DFT results

Compound  Symmetry  System  Theory  Remark  Result  lab value
SrAgO₂  P4/mmm  -  GGA-PBEsol  -  bulk modulus B 106 GPa  -
SnSe  Pm3̄m  keeping the PbSe lattice  GGA-PBEsol  -  N(E) within ~0.2 eV of EF 0.512 states/eV per atom; Fermi velocity averaged over the Fermi surface 6.491 10⁵ m/s  -
ScGaNb₂O₈  P1̄  (010) biaxial strain, ε = +4.5%  r²SCAN  -  unit-cell edge length a 4.937 Å; b lattice parameter 5.419 Å; c-axis lattice parameter 10.50 Å; mass density 5.064 g/cm3; mean distance to the closest neighbouring atom 1.962 Å; shortest bond length from Ga to its first coordination sphere 2.003 Å  -
NaSrSbCl₆  P312  keeping the NaCaSbCl₆ lattice  DD-RSH-CAM  -  calculated energy band gap 5.31 eV  -
CsPbCO₃F  P6̄m2  -  HSE  -  calculated min. direct gap 5.063 eV  -
Y₂Ni₃MnGe₄  P4̄m2  -  v2-sregTM  -  N(E) within ~0.2 eV of EF 0.532 states/eV per atom; max. atomic spin moment ms 3.235 Bohr magnetons  -
Sr2GeO2S2  C2/m  on the lattice of Sr2SnO2S2  r²SCAN  -  Hill shear modulus 24.02 GPa; Young's modulus (Voigt–Reuss–Hill average) 61.72 GPa; νH 0.284; polycrystalline longitudinal sound velocity 4.424 km/s; transverse elastic wave velocity in the polycrystal 2.428 km/s  -
Mn5SeTe4  I-4m2  spins alternating (100) planes  r²SCAN  -  volume per atom 30.0 Å^3/atom  -
In₅AlP₅Sb  P3m1  +2% strain applied along the [11̄00] axis  GGA-PBEsol  -  volume per atom 26.1 Å^3/atom  -
Mo₄Ag  I4/m  -  GGA-PBEsol  -  elastic constant C33 348.4 GPa; elastic constant C44 83.95 GPa; νH 0.367; polycrystalline longitudinal sound velocity 5.590 km/s; transverse elastic wave velocity in the polycrystal 2.559 km/s; Debye temperature (elastic) 343.4 K  -
C₅FeO₅  C2/c  pressure: 1 GPa  rVV10  doubtful  direction-averaged hole mass mh (harmonic mean) 5.359 mₑ  -
C₆H₁₁NO₂  P1̄  +1% strain applied along the [010] axis  r²SCAN+D3(BJ)  doubtful: a label or description may not fit the structure that was computed  calculated energy band gap 5.34 eV  -
Sr₂RuCoO₆  C2/m  -  MVS  -  N(E) within ~0.2 eV of EF 1.073 states/eV per atom  -
Hf₄MnFe₃  P4/mmm  pressure: 4 GPa  r²SCAN  -  net magnetization 0.04 μB/atom  -
Cu₂GeTe₃  Cm  ordered, space group Cm  MS1  doubtful: it includes the strain energy of another functional's geometry  total-energy difference E − E(ordered Imm2) 41.43 meV atom⁻¹  -
IrSbTe  P2₁/c  -  GGA-PBEsol  -  bulk modulus B 132 GPa  -
C8H18N2Se4  C2/m  -  r²SCAN+D3(BJ)  -  CBM effective mass 1.43 mₑ  -
V₂MoAl  P4₂/mmc  -  PET-OMat-S (machine-learned potential)  -  volume per atom 14.4 Å^3/atom  -
Sr₅PbS₆  P3̄1m  -  r²SCAN  -  bulk modulus B 52 GPa  -
RbKCdO₂  I4mm  (001) biaxial strain, ε = -1.5%  PBEsol+D3(BJ)  -  calculated energy band gap 1.59 eV  -
Ag₆Sn  R3̄m  -  HSE  doubtful: it includes the strain energy of another functional's geometry  formation energy per atom 0.01 eV atom⁻¹  -
cubic KTaO₃  -  -  HSE  -  calculated min. direct gap 4.160 eV  smallest direct gap 4.35 eV (single crystal, spectroscopic ellipsometry)
C6H8FNSe2  P41  -  rVV10  -  bulk modulus B 15 GPa  -
Li2O  Pnma  at 4 GPa  CHGNet 0.3.0 (machine-learned potential)  -  volume per atom 7.6 Å^3/atom  Li2O (Fm-3m) at ambient pressure: volume 8.22 Å³/atom (diffraction)